First-principles data

* Al3PAs2 (P3m1, No. 156), under biaxial strain of +2.4% in the (0001) plane: PET-OMAD-S (machine-learned potential) volume 23 Å³/atom
* TaBiBa2O6 (P4/mmm, No. 123): GGA-PBEsol volume 16 Å³/atom
* ilmenite-type SnMnO3, under biaxial strain of -1.5% in the (0001) plane: PET-OMat-S (machine-learned potential) volume 12 Å³/atom; vs experiment: unstrained SnMnO3 (R-3): volume 12.02 Å³/atom (diffraction)
* ordered Mg0.25Zn0.75O (P3m1, No. 156), under biaxial strain of -0.5% in the (0001) plane: PET-OMat-S (machine-learned potential) volume 12 Å³/atom
* ordered Ge0.5Si3Sn0.5C3 (R3m, No. 160): MACE-MPA-0 (machine-learned potential) volume 12 Å³/atom
* Ta2Ir3Cu3 (P-4m2), at 15 GPa: PET-OMat-S (machine-learned potential) volume 14 Å³/atom
* La2FeAlO6 (R-3): GGA-PBEsol volume 11 Å³/atom
* VOF (R-3): GGA-PBEsol volume 11 Å³/atom
* HfSiC2 (Cm, No. 8), under biaxial strain of -3% in the (001) plane: DFT-LDA volume 11 Å³/atom
* ZnHgTe2 (R3m), -1% biaxial strain in the (0001) plane: Stillinger-Weber (force field) volume 31 Å³/atom
* ordered AlTa0.5Nb0.5O4 (Cm, No. 8), under biaxial strain of -1.5% in the (001) plane: GGA-PBE volume 12 Å³/atom
* TaZrGe2 (Pmmm, No. 47): PET-MAD-S 1.6 (machine-learned potential) volume 18 Å³/atom
* ordered Ba0.5Sr0.5O (P4/mmm, No. 123), 3 GPa: GGA-PBEsol volume 19 Å³/atom
* ordered W0.75Mo0.25SeTe (Pmm2, No. 25), under uniaxial strain of -1% in the [001] direction: PBE+D3(BJ) volume 22 Å³/atom
* ordered Mg0.5Zn0.5O (P3m1, No. 156), under uniaxial strain of -0.75% in the [11-20] direction: PET-OMAD-S (machine-learned potential) volume 12 Å³/atom
* BaSrTa2O6 (Fm-3m): rSCAN volume 13 Å³/atom
* GeSiCSn (Pmn2_1, No. 31), under uniaxial strain of +1.5% in the [100] direction: GGA-PBEsol volume 17 Å³/atom
* SnMgO3 (Pm-3m, No. 221): r²SCAN volume 13 Å³/atom
* NbTi3MoN5 (I4mm, No. 107): GGA-PBEsol volume 10 Å³/atom
* TiSnSrBaO6 (Pmmm, No. 47): SevenNet-0 (machine-learned potential) volume 13 Å³/atom
* CSi7 (Amm2), -0.5% uniaxial strain along [010]: PET-OMat-S (machine-learned potential) volume 18 Å³/atom
* RhSr2O4 (I4/mmm, No. 139): GGA-PBEsol volume 13 Å³/atom
* CrWVN3 (P3m1, No. 156): GGA-PBEsol volume 9 Å³/atom
* Li4Nb3Mn3Te2O16 (Cm), +2.4% uniaxial strain along [010]: r²SCAN (remark: not the ground state) volume 12 Å³/atom